Calculated properties

Calculations on RbGaS₂ in C2/c, #15 with DFT-HSE06 yield a calculated bandgap energy of 3.75 eV.
Calculations on RuIr₂Ga₄Sn in Pnn2, #34 with DFT-r2SCAN yield a net magnetization of 0.00 μB per atom.
Calculations on Hf15Te16 in I4mm with r2SCAN+rVV10 yield an E_f of -0.81 eV/atom.
Calculations on Lu₃Sc₂Ga₃O₁₂ garnet with DFT-HSE06 yield a calculated direct gap E_g^dir of 5.54 eV and a calculated E_g (with SOC) of 5.51 eV.
Calculations on the (0001) surface of Ge3B7As3N7 in P-3 with DFT-r2SCAN yield a surface energy per unit area of 0.06 J m-2.
With DFT-r2SCAN, we obtain for Nb₂Mo₂Co₃NiSi₄ in P1, #1 an atomic volume of 12.5 Å^3/atom.
With r2SCAN+rVV10, we obtain for potassium trichlorostannate in P2₁2₁2₁, #19 a net magnetization of 0.00 μB per atom.
With r2SCAN+rVV10, we obtain for RbF in Pm-3m a shear modulus of 21 GPa and a Young's modulus of elasticity of 53 GPa. In the lab, RbF (NaCl structure, Fm-3m) shows a Young's modulus of 33.35 GPa (polycrystal, 298 K, Voigt-Reuss-Hill average of single-crystal constants, from single-crystal elastic constants). In the lab, RbF (rock salt, Fm-3m) shows a shear modulus of 12.84 GPa (295 K, Hill average of single-crystal constants, ultrasonic pulse).
With r2SCAN+U, we obtain for KFe₃(SO₄)₂(OH)₆ in R3̄m, #166 (remark: the magnetic order is undecided) a largest atomic magnetic moment of 4.05 μB, a μ_0M_s of 0.22 T and a min(E_non-FM) − E_FM of -75 meV per magnetic atom.
Calculations on the (103) surface of CaCu2Ga2 in I4/mmm with DFT-r2SCAN yield a surface energy per unit area of 0.90 J m-2.
With r2SCAN+U+rVV10, we obtain for cesium ditungstate in P2₁2₁2, #18 a bulk elastic modulus of 60 GPa.
With r2SCAN, with faces that a learned potential relaxed and DFT didn't, we obtain for Co₁₀Te₃ in P6₃/mmc, #194 a formation energy of a 5 nm nanoparticle from MLIP-relaxed slabs (no DFT relaxation) of 0.258 eV/atom.
With DFT-HSE06, we obtain for KCuHfSe₃ in Cmcm, #63 a calculated direct gap E_g^dir of 1.18 eV, a calculated E_g (with SOC) of 1.12 eV, a D_calc of 5.88 g/cm3 and an energy relative to competing phases of 9 meV atom⁻¹. When KCuHfSe3 (P21/m) is measured, the band gap is 1.3 eV (powder, diffuse reflectance).
Calculations on tantalum oxyphosphate in Pnma, #62 with evGW0 from r2SCAN yield a minimum vertical QP gap in eigenvalue-only self-consistent GW with fixed W (evGW0) of 6.16 eV.
With DFT-r2SCAN, we obtain for ScFe₂Si₂(105) surface in I4/mmm, #139 a surface energy per unit area of 1.90 J m-2.
Calculations on U₂CN₂(011̄1) surface in P3̄m1, #164 with DFT-r2SCAN yield a work function Φ of 3.30 eV.
With DFT-r2SCAN, we obtain for Sr₂RuTaO₆ in P2₁/c, #14 a net magnetization of 0.10 μB per atom.
With DFT-r2SCAN, we obtain for SiC in P-6m2 a bulk elastic modulus of 221 GPa. Measurements on SiC (β, F-43m) find a bulk modulus of 220 GPa.
With DFT-r2SCAN, we obtain for Sm₁₈Si₄As₁₇ in P3̄m1, #164 an atomic volume of 25.4 Å^3/atom.
With DFT-r2SCAN, we obtain for Al2Si34C35O in Pmm2 a shear modulus of 194 GPa and a Young's modulus of elasticity of 450 GPa.
With DFT-r2SCAN, we obtain for SmPd₂Pb(112̄0) surface in P6₃/mmc, #194 a surface energy per unit area of 1.07 J m-2.
With DFT-r2SCAN, we obtain for BaLaSiN₃ in Cmce, #64 a net magnetization of 0.00 μB per atom.
Calculations on Ba₃Cu₂O₆ in I4/mmm, #139 with DFT-r2SCAN yield a calculated bandgap energy of 0.00 eV.
Calculations on InBrCl₂ in P4₂/mnm, #136 with r2SCAN+rVV10 yield an E_f of -1.26 eV/atom.
With r2SCAN+rVV10, we obtain for RbInAs in P2₁/c, #14 an elongation of the Wulff shape of 1.43, an equilibrium crystal shape (ECS) flatness of 1.54, a relative area of the most exposed facet family in the Wulff construction of 43 %, a Wulff-averaged surface energy of 0.30 J m-2, a formation energy ΔE_f for a 5 nm crystallite of -0.398 eV/atom and a Wulff crystal sphericity of 0.83.
With DFT-r2SCAN, we obtain for Ni₂₇Au₁₄Ge₁₀ in P3̄, #147 (remark: the magnetic order is undecided) a largest atomic magnetic moment of 0.13 μB, a μ_0M_s of 0.03 T, a magnitude of the spin polarization at the Fermi level of 38 % and a min(E_non-FM) − E_FM of 1 meV per magnetic atom.
Calculations on Cu₃Sn₂Ta₂O₁₂ in Pn3̄, #201 with r2SCAN+U yield a calculated bandgap energy of 2.37 eV.
Calculations on CsRh₁₀Al₈Te₂ in I4/mmm, #139 with DFT-r2SCAN yield an atomic volume of 16.8 Å^3/atom.
With DFT-r2SCAN, we obtain for Ni₆IrZn₃Ga₂ in P1, #1 a bulk elastic modulus of 190 GPa.
With DFT-r2SCAN, we obtain for tantalum tetratelluride in P4/ncc, #130 a D_calc of 7.56 g/cm3, an energy relative to competing phases of -26 meV atom⁻¹, a cohesive energy (E_coh) of 3.70 eV/atom and a density of states at the Fermi level of 0.15 per eV per atom.
With DFT-r2SCAN, we obtain for La₃CSb(001) surface in Pnma, #62 a surface energy per unit area of 0.78 J m-2.
With DFT-PBEsol, we obtain for Ta₆B₄C₅ in C2/m, #12 a shear modulus of 214 GPa and a Young's modulus of elasticity of 526 GPa.